formula  space group  case  measured  functional  mean atomic volume [Å³/atom]
MnP-type NiSi  -  uniaxial strain ε = +2.25% along [010]  unstrained NiSi (Pnma): volume 12.09 Å³/atom (diffraction)  MACE-MPA-0 (machine-learned potential)  12
Sn2S5  C2/m  -  -  HSE06 hybrid DFT  28
Ag3Sb  Pmmn, No. 59  +0.75% biaxial strain parallel to (010)  unstrained Ag3Sb (Pmmn): volume 19.03 Å³/atom (diffraction)  HSE06 hybrid DFT  20
BaIrNiCu  R3m  -0.8% biaxial strain in the (0001) plane  -  HISS  20
MgTiF6  C2/m  -  -  WC  14
InAl3AsSb3  Amm2, No. 38  -  -  DFT (PBEsol)  29
Pb2HfOS3  Immm, No. 71  -  -  MACE-MPA-0 (machine-learned potential)  22
Mg2HgZnSe4  I-42m, No. 121  -  -  PET-MAD-S 1.6+D3(BJ) (machine-learned potential)  26